Simulation summary

* Hg2Zn4S5Se (space group R3m, rhombohedral), +1% biaxial strain in the (0001) plane: hybrid DFT (HSE06) lowest ω_opt(Γ) (< 0 if imaginary) 23.75 cm^-1
* PbTiF6 (space group Fm-3m, cubic): DFT (PBEsol) (remark: doubtful: two programs disagree under PBEsol) static k value 13.4
* W2CuPt (space group P4/mmm, tetragonal): PET-MAD-S 1.6 (machine-learned potential) mean atomic volume 14.6 Å^3/atom
* Mg6CuAg (space group I4/mmm, tetragonal): DFT (PBEsol) bulk modulus K 48 GPa
* Sr2AuCu (space group R3m): DFT (LDA) (remark: doubtful) Fermi velocity averaged over the Fermi surface 4.562 10⁵ m/s
* Zn4Hg2Se4TeS (space group Cm): Stillinger-Weber (force field) G_Hill 26.67 GPa, modulus of elasticity (Hill average) 70.89 GPa, Poisson's ratio from the Hill-averaged bulk and shear moduli 0.329, polycrystalline longitudinal sound velocity 4.057 km s⁻¹, transverse wave speed cT in a polycrystalline solid 2.049 km s⁻¹, Debye temperature from elastic constants 234.5 K
* vacancy-ordered double perovskite Rb2SnCl6 (space group Fm-3m), -1% uniaxial strain along [001]: r²SCAN+D3(BJ) (remark: without LO-TO splitting) highest Γ-point phonon frequency 314 cm^-1 [experiment: unstrained Rb2SnCl6 (Fm-3m): highest zone-centre phonon 318.2 cm⁻¹ (single crystal, 295 K, Raman)]
* AuCOBr (space group Pmn2_1, orthorhombic), on the lattice of CuCOBr: rVV10 (remark: without LO-TO splitting) highest Γ-point phonon frequency 2036 cm^-1